Computed values

formula & symmetry & method & magnetization M [μB/atom] & observed \\
\hline
GdPt & Pnma & PBE & 3.57 & saturation moment per atom 3.35 μB (polycrystal, 4.2 K, spontaneous magnetization) \\
orthorhombic VIr & - & RPBE & 0.00 & - \\